Simulation summary

Task: estimate the rev-vdW-DF2 result for Mg3Y2Cu2 in Cmmm.
Answer: calculated band gap 0.00 eV

Task: estimate the sX-LDA result for a nanosheet of orthorhombic MgSn₇O₈ in Amm2 (number of layers: 2).
Answer: calculated band gap 1.86 eV

Task: estimate the HISS result for a (1 0 0)-oriented orthorhombic YInO₃ surface in Pnma (11.6 Å thick).
Answer: calculated band gap 4.18 eV
When bulk YInO3 (P63cm) is measured, the band gap is 3.8 eV (powder, diffuse reflectance edge).

Q: What does LAK give for tetragonal Sc₂NiPtCu₂Sn₂ in P4̄m2?
A: The calculated band gap is 0.00 eV.